Computed values

According to GGA-PBEsol, ZrAg5Sn2 (#25) has a volume of 18.8 Å³/atom.

At the GGA-PBE level, CsLaS2 (R-3m) shows a volume of 33.1 Å³/atom.

According to DFT-LDA, SnSi2O6 (#5) has a volume of 13.0 Å³/atom.

According to MACE-MPA-0 (machine-learned potential), VNbO4 (#65) (uniaxial strain ε = -3% along [100]) has a volume of 11.4 Å³/atom.

According to GGA-PBEsol, ZrBeSi (#194) ((10-10) in-plane biaxial strain of +0.75%) has a volume of 14.4 Å³/atom.

According to GGA-PBE, FeIrPt2 (Fm-3m) has a volume of 14.9 Å³/atom.

According to DFT-LDA, Si2CGe (#122) ((001) in-plane biaxial strain of +1%) has a volume of 14.6 Å³/atom.

According to SevenNet-l3i5 (machine-learned potential), vacancy-ordered double perovskite Rb2WCl6 (Fm-3m) (-2% biaxial strain in the (111) plane) has a volume of 29.5 Å³/atom. Measurements on unstrained Rb2WCl6 (Fm-3m) find a volume of 27.42 Å³/atom (293 K, diffraction).

According to r2SCAN meta-GGA, BaPd2P2 (#123) has a volume of 20.9 Å³/atom.

At the vdW-DF level, fluorite-type silicon(IV) oxide shows a volume of 8.4 Å³/atom. Experimentally, SiO2 (P3221) has a volume of 12.56 Å³/atom (298 K, diffraction).

At the GGA-PBEsol level, TaWMoN3 (#174) shows a volume of 10.9 Å³/atom.

According to optB88-vdW, Sc3V3Bi2 (#38) (remark: doubtful) has a volume of 20.2 Å³/atom.